{"compound": "Au-In compound Au₃In₄", "space_group": "C2/m, #12", "method": "DFT-r2SCAN", "E_form [eV per atom]": -0.29}
{"compound": "ScPt2Ga", "space_group": "P4/mmm", "method": "rMS-RPBEl", "E_form [eV per atom]": -0.97}
{"compound": "Cd1 Mg1 Se3 Te1 Zn2", "space_group": "Pm, #6", "method": "DFT-HSE06", "V/N [Å^3/atom]": 26.9}
{"compound": "AlB2-type CrB₂", "method": "DFT (LDA)", "mean density of states in a window of roughly ±0.4 eV centred on E_F [states/eV per atom]": 0.660, "maximum local spin moment [Bohr magnetons]": 1.393, "experimental value": "ordered moment = 0.5 μB (hexagonal C32 (AlB2-type), single crystal, for Cr, neutron scattering)"}
{"compound": "zinc oxide ZnO", "space_group": "I4/m, #87", "method": "DFT-r2SCAN", "V/N [Å^3/atom]": 14.1, "experimental value": "ZnO (P63mc): volume = 11.90 Å³/atom (293 K, diffraction)"}
{"compound": "Ag1 Ca1 F1 Te1", "space_group": "P4/nmm, #129", "system": "+0.5% [001] uniaxial strain", "method": "DFT-HSE06", "theoretical minimum vertical band gap [eV]": 2.150, "strain energy per atom [meV atom⁻¹]": 0.048, "uniaxial stress (tension positive) [GPa]": 0.255}
{"compound": "chromium vanadium zirconium nitride CrVZrN₃", "space_group": "P3m1, #156", "method": "WC", "net magnetic moment μ [μB/atom]": 0.38}
{"compound": "zirconium hafnium aluminum nitride Zr₄HfAlN₆", "space_group": "C2/m, #12", "system": "(001) biaxial strain, ε = -1%", "method": "DFT-r2SCAN", "mean density of states in a window of roughly ±0.4 eV centred on E_F [states/eV per atom]": 0.255, "strain energy per atom [meV atom⁻¹]": 3.278, "mean biaxial stress (tension positive) [GPa]": -4.084}
{"compound": "Ta-W-Nb compound Ta₆W₅Nb", "space_group": "Immm, #71", "method": "DFT-r2SCAN", "distance from Nb to its farthest first-shell neighbor [Å]": 2.826}
{"compound": "Ti2Ag5", "space_group": "R-3m", "method": "DFT-PBEsol", "V/N [Å^3/atom]": 16.7}
{"compound": "Zr-Fe-Sn compound ZrFe₂Sn", "space_group": "Fm3̄m, #225", "method": "MS-B86bl", "hole effective mass (harmonic mean over directions) [m_e]": 0.403}
{"compound": "tin platinum oxide SnPtO₄", "space_group": "Cmmm, #65", "system": "(100) biaxial strain, ε = -1.5%", "method": "rev-vdW-DF2", "V/N [Å^3/atom]": 11.5}
{"compound": "Cr1 F6 Sb1", "space_group": "R3̄, #148", "method": "PBEsol+U", "net magnetic moment μ [μB/atom]": 0.38}
{"compound": "ordered AlP₀.₅As₀.₅", "space_group": "R3̄m, #166", "method": "SCAN+rVV10", "V/N [Å^3/atom]": 22.2}
{"compound": "Cu-Au-In compound Cu₂Au₆In", "space_group": "Immm, #71", "method": "DFT-r2SCAN", "mean density of states in a window of roughly ±0.2 eV centred on E_F [states/eV per atom]": 0.285}
{"compound": "Zr-Co compound ZrCo₅", "space_group": "P6/mmm, #191", "method": "EAM (force field)", "Debye temperature from elastic constants [K]": 412.7}
{"compound": "Cd2 S1 Sn4 Te5", "space_group": "P3m1, #156", "method": "DFT-HSE06", "theoretical energy gap [eV]": 0.00}
{"compound": "titanium tantalum chromium germanide Ti₄TaCrGe₄", "space_group": "P3m1, #156", "method": "DFT-HSE06", "remark": "doubtful", "E_form [eV per atom]": 0.08}
{"compound": "C₁₆H₈O₃", "space_group": "P2₁2₁2₁, #19", "method": "rVV10", "m_e* [m_e]": 2.12}
{"compound": "C₃H₃BrN₂O₃", "space_group": "P2₁/m, #11", "system": "(100) biaxial strain, ε = +1%", "method": "HSEsol", "theoretical energy gap [eV]": 4.30}
{"compound": "HgN6", "space_group": "P21/c", "method": "PBEsol+D3", "remark": "doubtful: it includes the strain energy of another functional's geometry", "E_form [eV per atom]": 0.50, "experimental value": "HgN6 (Pca21): formation enthalpy = 133 kcal/mol (single crystal, 298 K)"}
{"compound": "ordered Hg₀.₂₅Zn₀.₇₅S", "space_group": "R3m, #160", "method": "DFT-PBEsol", "length of lattice vector a [Å]": 3.865, "lattice constant c [Å]": 38.35, "crystallographic density D_x [g/cm³]": 5.272, "average nearest-neighbor distance ⟨d_NN⟩ [Å]": 2.341}
{"compound": "CsLiInBi", "space_group": "R3m", "method": "DFT-r2SCAN", "elastic stiffness coefficient c13 [GPa]": 9.63, "elastic stiffness coefficient c33 [GPa]": 27.64, "elastic stiffness coefficient c44 [GPa]": 11.19, "Poisson's ratio ν_H in the Hill approximation": 0.254, "longitudinal wave speed c_L in a polycrystal [km s⁻¹]": 2.460, "shear sound speed (polycrystalline) [km s⁻¹]": 1.412}
{"compound": "Cd5 O1 Te4", "space_group": "I4̄m2, #119", "method": "DFT-r2SCAN", "length of lattice vector a [Å]": 4.488, "lattice constant c [Å]": 29.94, "crystallographic density D_x [g/cm³]": 5.993, "average nearest-neighbor distance ⟨d_NN⟩ [Å]": 2.672, "shortest Te–neighbor distance in the first coordination shell [Å]": 2.816, "distance from Te to its farthest first-shell neighbor [Å]": 2.838}
{"compound": "Ba1 Ca2 Ge4 Sr1 Zn4", "space_group": "C2/m, #12", "method": "DFT-PBEsol", "mean density of states in a window of roughly ±0.4 eV centred on E_F [states/eV per atom]": 0.252}
{"compound": "Fe-Pt-Pd-Ni compound Fe₃Pt₂PdNi₆", "space_group": "Pmm2, #25", "method": "DFT-HSE06", "mean density of states in a window of roughly ±0.4 eV centred on E_F [states/eV per atom]": 0.243, "spin polarisation of the electronic states near the Fermi level [%]": -18.56, "maximum local spin moment [Bohr magnetons]": 3.635}
{"compound": "Ba-Co-Cu compound BaCoCu₂", "space_group": "R3̄m, #166", "method": "DFT-r2SCAN", "elastic stiffness coefficient c12 [GPa]": 40.15, "elastic stiffness coefficient c13 [GPa]": 24.13, "elastic stiffness coefficient c33 [GPa]": 93.47, "elastic stiffness coefficient c44 [GPa]": 7.20, "maximum local spin moment [Bohr magnetons]": 2.038, "Poisson's ratio ν_H in the Hill approximation": 0.338}
{"compound": "beta-GaN", "system": "-0.8% [110] uniaxial strain", "method": "PET-OMat-S+D3(BJ) (machine-learned potential)", "strain energy per atom [meV atom⁻¹]": 0.600, "uniaxial stress (tension positive) [GPa]": -2.200}
{"compound": "B1 C1 W4", "space_group": "P2/c, #13", "method": "CHGNet 0.3.0 (machine-learned potential)", "V/N [Å^3/atom]": 13.0}
{"compound": "Br1 Cl1 La2 O8 Sb4", "space_group": "I4/mmm, #139", "method": "M06-SX", "theoretical energy gap [eV]": 1.57}
{"compound": "La-Co-Sn compound La₆CoSn₂", "space_group": "P6̄2m, #189", "method": "PET-OMat-S (machine-learned potential)", "elastic stiffness coefficient c44 [GPa]": 11.26, "Poisson's ratio ν_H in the Hill approximation": 0.371, "longitudinal wave speed c_L in a polycrystal [km s⁻¹]": 2.903, "shear sound speed (polycrystalline) [km s⁻¹]": 1.314, "Debye temperature from elastic constants [K]": 140.7}
{"compound": "Ag-Cu compound Ag₃Cu", "space_group": "Pmmn, #59", "method": "EAM (force field)", "lowest zone-centre optic mode frequency (negative when imaginary) [cm-1]": 73.60}